First-principles data

Nb8Fe [Fmmm] by r2SCAN → lattice parameter a 4.576 Å, b-axis lattice constant 9.791 Å, c lattice constant 13.73 Å, D_calc 8.626 g/cm^3, avg. NN distance rNN 2.740 Å, shortest interatomic distance d_min 2.738 Å
Y5NiPb3 [P63/mcm], neutral Y-on-Pb antisite, 36-atom cell, from the pure elements by HSE06 (remark: doubtful: it includes the strain energy of another functional's geometry) → defect formation enthalpy ΔHf 2.70 eV
KRbSn2S3 [R-3m] by HSE06 (remark: doubtful) → reciprocal of the direction-averaged inverse hole effective mass 0.357 mₑ
MgSnBi2 [I-42d], (110) surface, 14.2 Å film by mBEEF → ionisation energy 4.71 eV
Sc3SeTe2 [C2/m] by r2SCAN → D(E) averaged from about 0.4 eV below to about 0.4 eV above EF 0.648 states/eV per atom
Ca2RuIrSn4 [Amm2], Ag dopant on an Ir site, 1/4 substitution by r2SCAN+rVV10 (remark: doubtful: it includes the strain energy of another functional's geometry) → substitutional energy 1.04 eV
CdRhF6 [R-3], neutral Rh interstitial, 32-atom cell by LDA → net spin magnetic moment per cell 0.999 Bohr magnetons, highest spin magnetic moment among all atomic sites 0.490 Bohr magnetons
BeCdZn2S4 [Cm], Cl dopant on a S site (site 1 of 8), 1/16 substitution by r2SCAN → lattice parameter a 25.76 Å, b-axis lattice constant 3.739 Å, c lattice constant 6.559 Å, doped-site bond distance d_avg, averaged over the 4 nearest neighbours 2.645 Å, lattice volume change on a per-atom basis 0.219 %
BaCaGeS4 [P21/m], neutral Ge-on-Ca antisite, 56-atom cell, from the pure elements by PET-OMAD-S (machine-learned potential) → defect formation enthalpy ΔHf 4.12 eV
Zr3AlCN [P-3m1], neutral Zr vacancy (next to 3 C), 36-atom cell, chemical potentials of the pure elements by optB88-vdW (remark: doubtful: it includes the strain energy of another functional's geometry) → defect formation enthalpy ΔHf 5.26 eV
B2 VRu, Mo dopant on a vanadium site, 1/16 substitution by r2SCAN → substitutional energy 0.94 eV
Mg3Ir2PdIn3, thin (10-10)-oriented layer, around 13 Å in thickness, indices relative to the ordered structure's axes, outermost In exchanged for Al by SOGGA → D(E) averaged from about 0.2 eV below to about 0.2 eV above EF 0.425 states/eV per atom
In6N3PAs2 [P3m1], Mg substituting for In (site 1 of 6), 1 in 18 by LDA → D(E) averaged from about 0.4 eV below to about 0.4 eV above EF 0.161 states/eV per atom
Ba3HfTi2O9 [P-3m1], Ni dopant on a Ti site, 1/4 substitution by r2SCAN-L (remark: doubtful) → calculated widest band gap in the vicinity of the Fermi level 1.251 eV
VCo8 [I4/mmm], neutral H interstitial, 27-atom simulation cell, V-rich chemical potentials by MS-B86bl (remark: doubtful: it includes the strain energy of another functional's geometry) → defect formation enthalpy ΔHf 0.39 eV
Pt4S6SeTe [P3m1], neutral S vacancy (site 2 of 6), 36-atom cell by BEEF-vdW → D(E) averaged from about 0.4 eV below to about 0.4 eV above EF 0.238 states/eV per atom
SrCrNiP2 [I-4m2] by r2SCAN → formation enthalpy -0.82 eV atom⁻¹
Cd3ZnTe3Se [Cm] by Stillinger-Weber (force field) → aggregate shear-wave velocity VS 1.958 km/s, θD^el 207.6 K
Ca2Li8AsP3 [Pm] by LDA (remark: doubtful: it includes the strain energy of another functional's geometry) → enthalpy of mixing ΔH_mix from the R-3m end members CaLi4P2 and CaLi4As2 1.568 meV atom⁻¹
La2Pd3InSn4 [P-4m2], neutral In-on-Sn antisite defect (site 1 of 3), periodic cell with 30 atoms by HSE06 → D(E) averaged from about 0.4 eV below to about 0.4 eV above EF 0.316 states/eV per atom
Al4CO4 [Cmc21] by MACE-MPA-0 (machine-learned potential) → cell volume per atom 12.6 Å^3/atom [measured: volume 12.46 Å³/atom (diffraction)]
Zr4RhGe [I422], Sb dopant on a Ge site, 1/4 substitution by BEEF-vdW → D(E) averaged from about 0.4 eV below to about 0.4 eV above EF 1.029 states/eV per atom
CaPb2Te3(010) surface [Immm], film 12.8 angstroms in thickness by HSE12 → CBM depth below vacuum 2.86 eV
CuAlSTe [Cc], (010) surface, 11.9 Å film by HSE03 → calculated smallest direct gap 2.207 eV